formula & symmetry & experimental value & functional & result \\
\hline
KSnAs & R3m & - & HSE06+D3 & calculated E$_{g}$^dir 1.21 eV; calculated density 4.34 g/cm³; decomposition energy ΔE$_{d}$ (compound minus competing phases) 9 meV atom⁻¹ \\
2H delafossite copper indium oxide & - & - & r²SCAN & calculated E$_{g}$^dir 1.17 eV \\
1T-ZrSe2 & P-3m1 & smallest direct gap 1.61 eV & HSE06 & calculated E$_{g}$^dir 1.86 eV \\
tetragonal stannous oxide & - & smallest direct gap 2.27 eV & HSE06 & calculated E$_{g}$^dir 2.58 eV \\